DFT results

(1 0 0) TaNO surface (C2/m, #12), 12.4 Å thick by PBEsol → surface energy 1.04 J/m²
(11-20) CuPt-ordered InAlP₂ surface (R3m, #160), 8.1 Å thick by HSE06@PBE → calculated band gap 2.17 eV [lab value: Al0.5In0.5P (alloy, F-43m): smallest direct gap 2.69 eV (film, 5 K)]
AgPdAl₂ (Fm-3m, #225) by r2SCAN → density of states within about 0.4 eV of the Fermi level 0.189 states/eV per atom
ScVGe₂ (Pmn2₁, #31) by PBEsol (remark: doubtful: it includes the strain energy of another functional's geometry) → formation energy -0.51 eV per atom
HfGe₂N₄ (Fd-3m, #227) by r2SCAN → hole mass (harmonic mean over directions) 0.877 m_e, energy of mixing from Ge3N4 and Hf3N4 in the Fd-3m structure 170.2 meV/atom
GeSb₂Te₄ (GST124) (R3m, #160), ultrathin sheet, layer count 2 by r2SCAN+rVV10 (remark: doubtful) → electron affinity 4.18 eV
3R-molybdenum diselenide, ultrathin sheet, layer count 3 by rev-vdW-DF2 → cleavage energy 0.39 J/m²
GeSi₉ (Cm, #8) by GFN1-xTB (tight binding) → calculated widest gap near the Fermi level 0.515 eV, calculated gap between filled and empty levels 0.515 eV
YTiGe (P4/nmm, #129), neutral hydrogen at an interstitial site, 24-atom simulation cell by PBEsol → density of states within about 0.4 eV of the Fermi level 0.983 states/eV per atom
(0 1 0) MnP-type chromium arsenide surface, 5.4 Å thick by PBE → work function 4.55 eV
(10-10) LaPd₂Zn surface (P6₃/mmc, #194), 11.4 Å thick by r2SCAN → work function 3.26 eV
BiF₅ (bismuth pentafluoride) (I4/m, #87), neutral hydrogen at an interstitial site, 24-atom host supercell, Bi-rich regime by PBEsol+D3(BJ) (remark: doubtful: it includes the strain energy of another functional's geometry) → formation energy -2.09 eV
CrSBr (Pmmn) by LDA → formation energy -0.97 eV per atom
VCrF₆ (R-3, #148) by r2SCAN → net magnetic moment 0.62 μB per atom
(1 1 0) rock salt sodium hydride surface, 11.9 Å thick by PBEsol → ionization potential 4.06 eV
orthorhombic calcium chloride (Pnnm, #58), antimony dopant on a calcium site, 25% Sb doping by r2SCAN → lattice constant a 6.189 Å, lattice constant b 6.910 Å, lattice constant c 4.080 Å, mean distance from the doped site to its 6 nearest neighbours 2.879 Å, change in volume per atom 3.520 %